Simulation summary

1. Mo1 N6 Ta5 (Pmm2): revTPSS calculated band gap 0.00 eV
2. B1 gadolinium nitride, (001) plane strained biaxially by -1.5%: PBEsol calculated band gap 0.00 eV [lab value: GdN (Fm-3m): band gap 0.95 eV (film, 95 nm, optical absorption)]